Computed values

Calculations on TiVO4 [Cmmm] (-3% uniaxial strain along [001], other dimensions held) with DFT-PBEsol yield a magnetic moment of 0.17 μB per atom.

Calculations on monoclinic Pt3NiSi4 [Pm, monoclinic] with SevenNet-0 (machine-learned potential) yield a formation energy from the elements of -0.64 eV atom⁻¹.

Calculations on monoclinic germania [C2/c, monoclinic] (+0.8% biaxial strain in the (001) plane) with PBE0@PBE yield a calculated bandgap energy of 5.98 eV. Experimentally, unstrained GeO2 (rutile, P42/mnm) has a band gap of 4.68 eV.

With MACE-MPA-0 (machine-learned potential), we obtain for rhombohedral MgAl2ZrO6 [R32, rhombohedral] a formation energy from the elements of -3.08 eV atom⁻¹.

With SevenNet-0+D3(BJ) (machine-learned potential), we obtain for LaAlO3 [P3m1] a formation energy from the elements of -2.89 eV atom⁻¹. When LaAlO3 (perovskite, R-3c) is measured, the formation enthalpy is -1801.6 kJ/mol (298 K).

With DFT-PBE, we obtain for Sn3GeSi2N8 [C2] (-0.8% uniaxial strain along [010]) a cell volume per atom of 12.7 Å³ per atom.

Calculations on orthorhombic ZrTiSi4 [F222, orthorhombic] (at 2.5 GPa) with DFT-PBE yield a DOS within ~0.2 eV of EF of 0.358 states/eV per atom.

Calculations on rhombohedral cadmium metastannate [R32, rhombohedral] (at 5 GPa) with DFT (r2SCAN) yield a hole effective mass (harmonic mean over directions) of 1.556 mₑ.

Calculations on trigonal Ba3SrTa2O9 [P-3m1, trigonal] (+1.6% biaxial strain in the (11-20) plane, other dimensions held) with DFT (r2SCAN) (remark: doubtful) yield a hole effective mass (harmonic mean over directions) of 1.905 mₑ.

Calculations on wurtzite MgTe [P63mc] (+1% uniaxial strain along [1-100]) with HSE06@PBE yield a calculated bandgap energy of 3.25 eV. Experimentally, unstrained MgTe (β, wurtzite, P63mc) has a band gap of 3.49 eV (direct).

Calculations on θ-CuGa2 [P4/mmm] (+4.5% biaxial strain in the (001) plane) with DFT (LDA) yield a lattice parameter along the a axis of 2.915 Å, a unit-cell edge length c of 5.499 Å, a density of 7.212 g/cm³, a mean nearest-neighbour distance of 2.503 Å, a shortest Ga–neighbor distance in the first coordination shell of 2.476 Å and a longest Ga–neighbour distance in the first coordination sphere of 2.915 Å. In experiments on unstrained CuGa2 (tetragonal, P4/mmm), a = 2.83, c = 5.84 Å (3-atom cell).

With DFT-PBEsol, we obtain for monoclinic ZrSn2N4 [Pm, monoclinic] a density of 5.593 g/cm³, a mean nearest-neighbour distance of 2.044 Å, a lattice parameter along the a axis of 8.438 Å, a cell parameter along the b axis of 3.474 Å, a unit-cell edge length c of 8.762 Å and a conventional unit cell angle β of 117.2 °.

Calculations on cubic NaAgO [F-43m, cubic] (+2% biaxial strain in the (001) plane) with DFT-PBE (remark: without LO-TO splitting) yield a highest-frequency Γ mode without LO–TO splitting of 223 cm^-1.

With HSE06@PBE, we obtain for an ultrathin sheet of InGaSSe (+4.8% uniaxial strain in its plane, at right angles to a shortest lattice vector, other dimensions held) a calculated lowest direct band-gap energy E_dir of 1.922 eV.

With DFT (LDA), we obtain for hexagonal CaAgAs [P63/mmc, hexagonal] (+3% uniaxial strain along [11-20]) a calculated bandgap energy of 0.00 eV.

With hybrid DFT (HSE06), we obtain for tetragonal Ba2HfPbO6 [P4/mmm, tetragonal] (+2.4% uniaxial strain along [001], other dimensions held) a calculated bandgap energy of 1.24 eV.

With DFT-PBE, we obtain for GaAlP2 [R3m] (-1.5% biaxial strain in the (0001) plane) a cell volume per atom of 20.7 Å³ per atom.

Calculations on MgSnN2 [P3m1] with WC yield a lowest q = 0 optical phonon frequency ν_opt (minus sign if imaginary) of 126.2 cm^-1.

Calculations on hexagonal strontium hydride chloride [P63/mmc, hexagonal] with RPBE yield a cell volume per atom of 21.9 Å³ per atom. In experiments on SrHCl (P4/nmm), the volume is 19.50 Å³/atom (diffraction).

Calculations on an ultrathin sheet of Sb4Se3Te3 (+3% biaxial strain in its plane) with rSCAN yield a calculated lowest direct band-gap energy E_dir of 0.659 eV.

With r2SCAN+rVV10, we obtain for NiAu [P4/mmm] (spins alternating (110) planes) (remark: doubtful: it includes the strain energy of another functional's geometry) a ΔE relative to the ferromagnetic (FM) start of 8.53 meV per Ni atom.

Calculations on trigonal MgZnO2 [P3m1, trigonal] (+2% biaxial strain in the (0001) plane, other dimensions held) with PET-OMat-S (machine-learned potential) (remark: without LO-TO splitting) yield a highest-frequency Γ mode without LO–TO splitting of 490 cm^-1.

Calculations on Cu3Ni [Pm-3m] with MACE-MPA-0 (machine-learned potential) yield a B0 of 139 GPa.

Calculations on V2CN [P-3m1] (spins alternating (10-10) planes) with DFT-PBEsol yield a DOS within ~0.4 eV of EF of 0.736 states/eV per atom, a maximum site-projected spin moment of 0.000 μ_B and an energy relative to the ferromagnetically initialized configuration of 1.87 meV per V atom.

With DFT-PBE, we obtain for trigonal K2As2SnS6 [P-3, trigonal] (on the lattice of Tl2As2SnS6) a calculated lowest direct band-gap energy E_dir of 1.235 eV.

Calculations on rhombohedral LiAuTaCl6 [R3, rhombohedral] (at 1.5 GPa) with rev-vdW-DF2 yield a ΔV/V of -6.036 %.

Calculations on tetragonal CdSn3S4 [P4mm, tetragonal] with rev-vdW-DF2 yield a formation energy from the elements of -0.41 eV atom⁻¹.

Calculations on rhombohedral SrMgSe2 [R-3m, rhombohedral] with DFT-PBEsol yield an εs of 14.2.

With DFT-PBEsol, we obtain for trigonal LaCeO3 [P3m1, trigonal] (+2.4% biaxial strain in the (0001) plane) a lattice parameter along the a axis of 3.944 Å, a unit-cell edge length c of 5.821 Å, a density of 6.925 g/cm³, a mean nearest-neighbour distance of 2.387 Å, a shortest La–neighbor distance in the first coordination shell of 2.378 Å and a longest La–neighbour distance in the first coordination sphere of 2.676 Å.

With rSCAN, we obtain for monoclinic In2GaAl2Sb5 [Cm, monoclinic] (-1.5% biaxial strain in the (001) plane) a calculated lowest direct band-gap energy E_dir of 0.777 eV.

With DFT-PBE, we obtain for an ultrathin sheet of BiSbI6 (-2% uniaxial strain along a shortest lattice vector) an EA of 4.00 eV.

With DFT (LDA), we obtain for indium(III) nitride (remark: doubtful) a second-order elastic constant C44 of 48.73 GPa, a νH of 0.330, an empirically predicted hardness HV of 8.377 GPa, a polycrystalline P-wave velocity of 5.584 km s⁻¹, a polycrystalline transverse sound velocity of 2.814 km s⁻¹ and a Debye temperature ΘD from the average sound velocity of 378.7 K. In experiments on it, the nanoindentation hardness is 8.8 GPa (295 K, nanoindentation on the basal faces) and the Debye temperature is 660 K (wurtzite, calorimetric, calorimetry). In experiments on InN (P63mc), the C44 is 55 GPa (film, grazing-incidence inelastic x-ray scattering).